Calculations on a (1 0 0) slab of MgSr2B2O6 [C2/m, #12] (8.0 Å thick film) with PBE yield an electron affinity χ of 1.22 eV.
Calculations on TiNiSi2 [Pmn21] with MACE-MPA-0 (machine-learned potential) yield a cell volume per atom of 12.9 Å3/atom.
With PBE, we obtain for a (0 0 1) slab of chromium monosilicide (CrSi) [P213, #198] (9.1 Å thick film) (remark: doubtful) a WF of 4.35 eV. Experimentally, CrSi (P213) has a work function of 3.47 eV (298 K).
With PBEsol, we obtain for a neutral Hg self-interstitial in HgMgTe2 [R3m, #160] (relative to the pure elements, supercell of 28 atoms) a defect formation enthalpy ΔH_f of 0.89 eV.
Calculations on a (1 1 0) slab of Cu2SrSb2 [P4/nmm, #129] (6.8 Å thick film) with r2SCAN (remark: doubtful) yield a density of states N(E) averaged over approximately E_F ± 0.2 eV of 0.401 states/eV per atom.
Calculations on bismuth telluride (Bi2Te3) [R-3m, #166] with PET-MAD-S 1.6+D3(BJ) (machine-learned potential) yield a cell volume per atom of 35.0 Å3/atom. In the lab, it shows a volume of 33.87 Å³/atom (diffraction).
With WC, we obtain for a (1 0 0) slab of AgLiNa3Cl3Br2 [Imm2, #44] (7.9 Å thick film) (remark: doubtful: it includes the strain energy of another functional's geometry) a surface energy γ of 0.36 J/m2.
Calculations on MoHfN2 [Pnnm, #58] with PBEsol yield a density of states N(E) averaged over approximately E_F ± 0.2 eV of 0.424 states/eV per atom.
With r2SCAN, we obtain for a sheet of ZrS3 an E_vac − E_VBM of 6.33 eV.
With WC, we obtain for a (1 1 0) slab of MoW [P4/mmm, #123] (6.7 Å thick film) a WF of 4.65 eV.
Calculations on a (1 0 1) slab of theta-CuAl2 (9.5 Å thick film) with PBE yield a surface energy γ of 1.13 J/m2.
With MACE-MPA-0 (machine-learned potential), we obtain for the (001) surface of FeSb2 [Pnnm] (4.7 Å film) a surface energy γ of 0.88 J/m2.
Calculations on B2CTe [P3m1, #156] with rev-vdW-DF2 yield a formation energy of 0.79 eV per atom.
Calculations on a (1 0 0) slab of Pd2GeSi [P21, #4] (14.8 Å thick film) with PBEsol yield a WF of 4.63 eV.
Calculations on rock salt scandium nitride [Fm-3m, #225] with PBE yield a longitudinal sound speed in the polycrystalline material of 9.765 km/s, a transverse elastic wave velocity in the polycrystal of 6.033 km/s and a Θ_D (elastic) of 877.0 K. Experiment gives it a Debye temperature of 721 K.
Calculations on a (11-20) slab of GeSi3 [P3m1, #156] (3.8 Å layer with hydrogen surface passivation) with LDA yield an electron affinity χ of 2.92 eV.